Crystal & Symmetry & System & Functional & Remark & Result & measured \\
\hline
HgTe & P3221 & -1% biaxial strain in the (11-20) plane & PET-OMAD-S (machine-learned potential) & - & V/N 29.6 Å³/atom & unstrained HgTe (F-43m): volume 33.70 Å³/atom (diffraction) \\
IrAgTe4 & P2/m & at 1 GPa & TM & - & density of states N(E) averaged over approximately E$_{F}$ ± 0.2 eV 0.346 states/eV per atom & - \\
Cd$_{4}$S$_{3}$Se & Cm & - & rev-vdW-DF2 & - & E$_{form}$ -0.70 eV/atom & - \\
RbIrF$_{6}$ (rubidium hexafluoroiridate(V)) & R$\bar{3}$m & - & SevenNet-0 (machine-learned potential) & - & V/N 17.4 Å³/atom & - \\
ZrMoSe$_{2}$Te$_{2}$ & P2/m & - & r2SCAN+rVV10 & - & V/N 25.7 Å³/atom & - \\
HfCuIn & P6$_{3}$mc & - & mBEEF & - & E$_{form}$ -0.24 eV/atom & - \\
NiZnAl & P4$_{2}$/mmc & - & SCAN & - & V/N 14.4 Å³/atom & - \\
Cu4ZrS4 & I-42m & -1.6% biaxial strain in the (110) plane & r2SCAN & without LO-TO splitting & highest optical phonon frequency at Γ 448 cm^-1 & - \\
FeCo3Ni2 & P2/m & - & PET-OMat-S (machine-learned potential) & - & lowest Γ-point phonon frequency excluding acoustic modes (imaginary reported as negative) 113.5 cm^-1 & - \\
In$_{4}$BiN$_{3}$ & P$\bar{4}$3m & - & PBEsol & - & density of states N(E) averaged over approximately E$_{F}$ ± 0.4 eV 0.466 states/eV per atom; Hill shear modulus 15.07 GPa; isotropic Young's modulus in the Voigt–Reuss–Hill (VRH) scheme 42.79 GPa; maximum phonon frequency at Γ (simulation cell) 404.1 cm^-1; E$_{mix}$ (ref. InN and InBi, both F$\bar{4}$3m) 370.6 meV atom⁻¹; Poisson's ratio (Hill) 0.420 & - \\
CaMgTl$_{2}$BrCl$_{5}$ & P1 & at 1 GPa & r2SCAN & doubtful & calculated band gap E$_{g}$ 4.19 eV & - \\
YIrNiP$_{2}$ & I$\bar{4}$m2 & - & MACE-MPA-0 (machine-learned potential) & - & Hill shear modulus 42.57 GPa; isotropic Young's modulus in the Voigt–Reuss–Hill (VRH) scheme 115.8 GPa; elastic modulus C$_{11}$ 239.5 GPa; elastic modulus C$_{12}$ 80.43 GPa; elastic modulus C$_{13}$ 101.5 GPa; elastic modulus C$_{33}$ 192.7 GPa & - \\
AgTaWMo & Cmm2 & - & PBEsol & - & density of states N(E) averaged over approximately E$_{F}$ ± 0.2 eV 0.777 states/eV per atom; average band velocity magnitude at E$_{F}$ 4.594 10⁵ m/s; Hill shear modulus 53.54 GPa; isotropic Young's modulus in the Voigt–Reuss–Hill (VRH) scheme 148.7 GPa; intraband plasma frequency ω$_{p}$ (isotropic average) 6.068 eV; direction-averaged resistivity scaling figure of merit (ρ$_{0λ}$) 7.911 10⁻¹⁶ Ω m² & - \\
MgAg$_{2}$Al$_{2}$ & C2/m & under biaxial strain of +3.6% in the (001) plane & HSE06 & without LO-TO splitting & highest optical phonon frequency at Γ 279 cm^-1 & - \\
BeCd3S2Se2 & R3m & -0.5% biaxial strain in the (10-10) plane & HSE06 & - & calculated lowest direct band-gap energy E$_{dir}$ 1.843 eV & - \\
LaCuAuAg & R3m & - & r2SCAN & - & phonon-induced electrical resistivity parallel to the basal plane at room temperature 25.27 μΩ·cm; ρ$_{c}$ (phonon-limited, 300 K) 54.35 μΩ·cm; electron-phonon coupling strength λ 0.453; average distance an electron travels between collisions at room temperature 5.299 nm & - \\
Cu2Rh3Al5 & P4/mmm & - & HSE06 & doubtful: it includes the strain energy of another functional's geometry & E$_{form}$ -0.90 eV/atom & - \\
Rh$_{3}$CuNi$_{4}$ & P4/mmm & in the Rh$_{3}$CuAl$_{4}$ lattice & r2SCAN & - & magnetic moment per atom 0.86 Bohr magnetons per atom & - \\
ZrTi2C & C2/m & - & PBEsol+DMFT & - & largest long-lived d-shell local moment in the paramagnetic state 0.131 Bohr magnetons; highest instantaneous on-site magnetic moment of the d electrons 1.595 Bohr magnetons; quasiparticle mass enhancement factor m*/m$_{b}$ 1.154 & - \\
SrCaSc$_{2}$P$_{2}$O$_{2}$ & Pm & - & MACE-MPA-0+D3(BJ) (machine-learned potential) & doubtful: it relaxed to a cell whose proportions differ from the given one's by over 8% & V/N 21.7 Å³/atom & - \\
BeCdZn$_{2}$Te$_{4}$ & R3m & - & MACE-MPA-0 (machine-learned potential) & - & V/N 29.6 Å³/atom & - \\
VTa$_{4}$NbC$_{6}$ & P$\bar{3}$m1 & - & MS-PBEl & - & E$_{form}$ -0.54 eV/atom & - \\
Mg$_{2}$AsSbO$_{6}$ & R$\bar{3}$ & - & r2SCAN+D3(BJ) & - & directionally averaged hole effective mass (harmonic mean) 1.195 m_0 & - \\
Ga4SeSTe4 & No. 1 & - & PBEsol & - & E$_{form}$ -0.38 eV/atom & - \\